As measured, KZn4P3 (R-3m) has a volume of 20.19 Å³/atom (200 K, diffraction). When KZn4P3 (R-3m) is calculated with PET-OMat-S+D3(BJ) (machine-learned potential), the volume is 19.4 Å³ per atom. When Sr$_2$CdCu (R3m) is calculated with DFT (r2SCAN), the resistivity from phonons at 300 K (in the basal plane) is 17.22 μΩ cm, the resistivity from phonons at 300 K (along c) is 17.45 μΩ cm, the electron-phonon coupling constant λ is 0.280 and the electrons' mean free path at 300 K is 10.54 nm. When Ti$_3$Mg$_2$ (R$\bar{3}$m) (biaxially strained by -1.6% in the (0001) plane) is calculated with EAM (force field), the energy relative to the unstrained cell is 6.971 meV/atom and the mean in-plane stress, positive in tension is -3.711 GPa. When MgIr$_2$Sn$_2$ (P$\bar{3}$m1) is calculated with HISS+SOC, the calculated band gap is 0.00 eV. We ran hybrid DFT (HSE06) on antiperovskite Sc$_3$TlC and found that its calculated band gap is 0.00 eV. We ran MACE-MPA-0 (machine-learned potential) on W$_4$CuAgAl$_6$ (C2/m) (remark: without LO-TO splitting) and found that its top optical phonon is 321 cm⁻¹. We ran HSE06+BSE on AgBiW2O8 (I-4) and found that its binding energy of the lowest direct exciton is 0.499 eV, its energy of the lowest bright exciton is 3.473 eV and its refractive index at 589 nm with excitons is 2.339. We ran DFT (PBEsol) on ZrSi$_3$C$_4$ (P$\bar{4}$m2) and found that its calculated smallest direct gap is 0.768 eV.